Calculated properties

compound; symmetry; case; method; remark; mean atomic volume [Å³ per atom]; experimental value
InGa₄PAs₄; R3m; at 2 GPa; DFT (PBEsol); -; 23; -
IrPb; Cmcm; -; BEEF-vdW; -; 22; IrPb (P63/mmc): volume = 19.21 Å³/atom (diffraction)
NbIrCo; P6₃/mmc; -; optB86b-vdW; -; 14; -
CaLaCd2Si2; Imm2; -; AM05; doubtful: it relaxed to a cell whose proportions differ from the given one's by over 8%; 23; -